| compound | space group | case | theory | result | experimental value |
|---|---|---|---|---|---|
| IrCoNi2Si4 | No. 6 | in the IrPdNi2Si4 lattice | r2SCAN meta-GGA | density of electronic states g(E) within roughly 0.2 eV on either side of the Fermi level 0.309 states/eV per atom | - |
| aragonite-type PbCO3 | - | - | DFT (PBE) | calculated electronic band gap 3.36 eV | band gap 4.4 eV |
| Ga3AlSb4 | Amm2 | - | DFT-LDA | E − E(Pmm2 ordering) 0.332 meV per atom | - |
| Ga5AlP6 | Cm | -1% biaxial strain in the (001) plane | DFT (PBEsol) | unit-cell parameter a 6.598 Å; unit-cell parameter b 11.43 Å; c-axis lattice parameter 6.687 Å; density 3.916 g/cc; mean nearest-neighbour distance 2.340 Å; distance from gallium to the closest atom in its first coordination shell 2.339 Å | - |
| TaP | P-6m2 | -1.5% biaxial strain in the (11-20) plane | r2SCAN+rVV10 | density of electronic states g(E) within roughly 0.2 eV on either side of the Fermi level 0.142 states/eV per atom | - |
| lanarkite (Pb2SO5) | - | uniaxial [010] strain of -3%, laterally clamped | DFT (PBE) | mean nearest-neighbour distance 1.806 Å; distance from lead to the closest atom in its first coordination shell 2.305 Å; maximum first-shell bond length around lead 2.798 Å | - |
| thortveitite-type Cd2As2O7 | - | - | DFT (PBE) | formation enthalpy -1.18 eV atom⁻¹ | - |
| HfTi3C2N2 | No. 25 | under uniaxial strain of -3% in the [010] direction | DFT (PBEsol) | average volume per atom 10.0 Å3/atom | - |
| MoFeIn | No. 107 | in the MoFeAl lattice | DFT (PBEsol) | mean nearest-neighbour distance 2.464 Å; ⟨dNN⟩ (In site, 13-fold coordination) 2.732 Å | - |
| HgTe | P3221 | at 0.5 GPa | HSE06 hybrid DFT | calculated electronic band gap 1.02 eV | HgTe (F-43m) at ambient pressure: band gap 0.0 eV (300 K) |
| 2H-BaMnO3 | No. 194 | magnetic ordering: ferromagnetic | DFT (PBE) | maximum spin magnetic moment on a single atom 2.728 μ_B | BaMnO3 (P63/mmc): ordered moment 1.31 μB (for Mn, 1.7 K, neutron powder diffraction) |
| NiAs-type NiTe | - | - | DFT (PBE) | density of electronic states g(E) within roughly 0.4 eV on either side of the Fermi level 0.627 states/eV per atom | - |